First-principles data

Experiment gives unstrained PdSi (B31, Pnma) a band gap of 0 eV (a metal, no gap). With DFT-PBE, we obtain for MnP-type PdSi (space group Pnma, orthorhombic) (+0.75% biaxial strain in the (001) plane) a theoretical band gap of 0.00 eV.

Calculations on Ge7C (space group Pmn2_1, orthorhombic) with DFT (LDA) yield a theoretical band gap of 0.00 eV.

Calculations on ScTaP2Cl2 (space group P-6m2, hexagonal) with r2SCAN+D3(BJ) yield a theoretical band gap of 0.00 eV.

Calculations on Al2InN3 (space group P-3m1, trigonal) (+2% biaxial strain in the (0001) plane) with DFT-PBE yield a theoretical band gap of 2.07 eV.

With DFT-PBE, we obtain for Hg2AsF (space group R3m) (at 1 GPa) a theoretical band gap of 0.00 eV.

Calculations on Mg2Zn5O7 (space group R3m, rhombohedral) (at 4 GPa) with mBJ yield a theoretical band gap of 2.79 eV.

Calculations on In2O (space group Pn-3m, cubic) with PBEsol+D3(BJ) yield a theoretical band gap of 0.00 eV.

With DFT-PBE, we obtain for BeCd3S2Se2 (space group P3m1, trigonal) (-0.5% biaxial strain in the (11-20) plane) a theoretical band gap of 0.97 eV.

Measurements on LaMnO3 (Jahn-Teller distorted perovskite, Pnma) find a band gap of 1.5 eV (single crystal, reflectance with Kramers-Kronig analysis). With DFT-HSE06, we obtain for LaMnO3 (space group R-3c) (spins ferromagnetic) a theoretical band gap of 0.00 eV.

Measurements on BaTiO3 (P4mm) find a band gap of 3.2 eV (undoped). Calculations on BaTiO3 (space group Amm2) with DFT-HSE06 yield a theoretical band gap of 3.52 eV.

With DFT (LDA), we obtain for GeSi5N8 (space group Pm) a theoretical band gap of 3.85 eV.

In experiments on unstrained TiO2 (anatase, I41/amd), the band gap is 3.2 eV. Calculations on anatase TiO2 (space group I41/amd) (-1% uniaxial strain along [001]) with GW (G0W0@PBE) yield a theoretical band gap of 3.57 eV.

With DFT-PBEsol, we obtain for Fe2CoPt2Ir3 (space group Pmm2, orthorhombic) a theoretical band gap of 0.00 eV.

With DFT-PBEsol, we obtain for RuCo2NiSi8 (space group Pmmm, orthorhombic) (-0.75% biaxial strain in the (001) plane) a theoretical band gap of 0.00 eV.

Calculations on ordered Ge2PBr0.5I0.5 (space group Cm, monoclinic) (on the lattice of Ge4As2BrI) with RPBE (remark: doubtful: the gap is so narrow that the bands may be crossed or inverted) yield a theoretical band gap of 0.12 eV.

As measured, ZrS2 (phase not stated) has a band gap of 1.68 eV (single crystal, 298 K, indirect, E perpendicular to c, optical transmission). With DFT (LDA), we obtain for ZrS2 (space group P4_2/nmc, tetragonal) a theoretical band gap of 0.58 eV.

With HSE06@PBE, we obtain for In2GeSiO7 (space group Cm, monoclinic) (+1.6% biaxial strain in the (100) plane) a theoretical band gap of 4.15 eV.

When Ga2AlN3 (alloy, P63mc) is measured, the band gap is 4.09 eV (film, photoluminescence peak). Calculations on Ga2AlN3 (space group P-3m1, trigonal) (at 8 GPa) with GW (G0W0@PBE) yield a theoretical band gap of 2.42 eV.

With DFT-HSE06, we obtain for Sc2InN3 (space group P-3m1, trigonal) a theoretical band gap of 2.16 eV.

With DFT-r2SCAN, we obtain for HfNiGe2Si2 (space group C2) a theoretical band gap of 0.00 eV.

Calculations on Pb2TiHfO6 (space group Amm2) (at 1.5 GPa) with HSE03 yield a theoretical band gap of 3.15 eV.

When unstrained In0.5Ga0.5P (CuPt-ordered, R3m) is measured, the band gap is 1.85 eV (298 K, ordered alloy, smallest gap observed). Calculations on CuPt-type In0.5Ga0.5P (-2.4% biaxial strain in the (10-10) plane) with HSE06@PBE yield a theoretical band gap of 1.24 eV.

Calculations on an isolated sheet of BAs with WC yield a theoretical band gap of 0.78 eV.

Experimentally, GeO2 (P42/mnm) has a band gap of 4.68 eV (rutile). Calculations on argutite (GeO2) with TPSS yield a theoretical band gap of 1.34 eV.